How well do first-principles methods describe TcO3F (P21/c)?

Volume: calculated: r2SCAN+rVV10 13 Å³/atom | expt.: 13.40 Å³/atom (158 K, diffraction)